Calculated properties

When ordered Cd0.2Zn0.8Se0.2Te0.8 (R3m) is calculated with LDA, the E_f is -0.27 eV per atom.

We ran rev-vdW-DF2 on ordered Hf0.5Zr0.5GeO4 (Cm) (remark: doubtful: it includes the strain energy of another functional's geometry) and found that its E_f is -2.66 eV per atom.

We ran PBEsol+D3 on La3Au3BiSbPH3 (R3) and found that its E_f is -0.79 eV per atom.

We ran GGA-PBEsol on HfZrPtN (P-6m2) and found that its E_f is -1.29 eV per atom.

When LuInTa2O8 (Cm) is calculated with SevenNet-0 (machine-learned potential), the E_f is -2.83 eV per atom.

Experiment gives CdO (Fm-3m) a formation enthalpy of -261.1 kJ/mol. When B1 cadmium oxide is calculated with GGA-PBEsol, the E_f is -1.08 eV per atom.

When Al2BiSbO8 (Immm) is calculated with MACE-MPA-0 (machine-learned potential), the E_f is -2.04 eV per atom.

We ran r²SCAN on KLi2BN2 (I4/mmm) and found that its E_f is -0.91 eV per atom.

In the lab, Ag3Sn (Pmmn) shows a formation enthalpy of -18.8 kJ/mol (extrapolated from measurements at 327 to 427 K, at 298 K, by electromotive force measurements). When Ag3Sn (P63/mmc) is calculated with GGA-PBEsol, the E_f is -0.05 eV per atom.

We ran PET-MAD-S 1.6 (machine-learned potential) on Fr2RbBiH2F4 (I4/mmm) and found that its E_f is -1.87 eV per atom.

When Sc2Rh3In2 (R-3m) is calculated with r²SCAN, the E_f is -0.83 eV per atom.

When CaRhNiSi2 (I-4m2) is calculated with SevenNet-l3i5 (machine-learned potential), the E_f is -0.81 eV per atom.

When Sr2ZrAlO6 (Fm-3m) is calculated with GGA-PBEsol, the E_f is -3.02 eV per atom.

When L10 VRh is calculated with RPA@r²SCAN, the E_f is -0.39 eV per atom.

When BaSrBi2O2Te3 (Cm) is calculated with GGA-PBEsol, the E_f is -1.40 eV per atom.

We ran GGA-PBEsol on Sn4Te5 (I4/m) and found that its E_f is -0.21 eV per atom.

We ran r²SCAN+rVV10 on Pb2TeSe4S2 (C2) and found that its E_f is -0.15 eV per atom.

When Rb2SBr4 (I4/mmm) is calculated with HSE, the E_f is -1.09 eV per atom.

When Y2TeSe (P4mm) is calculated with r²SCAN, the E_f is -1.73 eV per atom.

We ran MS2 on ordered Al0.25In0.75P0.25As0.25Sb0.5 (Cm) (remark: doubtful: it includes the strain energy of another functional's geometry) and found that its E_f is -0.18 eV per atom.

When ordered Pt3Te1.5Se0.5 (R3) is calculated with GGA-PBEsol, the E_f is -0.19 eV per atom.

When ZrTiGeSi3 (C2) is calculated with r²SCAN+D3(BJ), the E_f is -0.52 eV per atom.

We ran RPA@r²SCAN on NbMoB2 (Amm2) and found that its E_f is -0.68 eV per atom.

We ran r²SCAN+rVV10 on Mg2PbSiPAs3 (P1) and found that its E_f is -0.33 eV per atom.

We ran GGA-PBEsol on Mg2ZnHgS4 (P-42m) and found that its E_f is -0.96 eV per atom.

We ran PET-OMAD-S+D3(BJ) (machine-learned potential) on Li2Al2SSe3 (C2) and found that its E_f is -1.10 eV per atom.

We ran LDA on Ba2In (I4/mcm) and found that its E_f is -0.29 eV per atom.

When Ca4Nb2S9 (P63/m) is calculated with GGA-PBEsol, the E_f is -1.50 eV per atom.

When ordered TiS0.5Se0.5Te (Pm) is calculated with HSE06+D3(BJ), the E_f is -1.14 eV per atom.

We ran r²SCAN on Ge11C5 (P3m1) and found that its E_f is 1.05 eV per atom.

We ran r²SCAN+SOC on In4Sb3Se (Pmm2) and found that its E_f is -0.15 eV per atom.

We ran MACE-MPA-0 (machine-learned potential) on VAu2 (Cmcm) and found that its E_f is 0.02 eV per atom.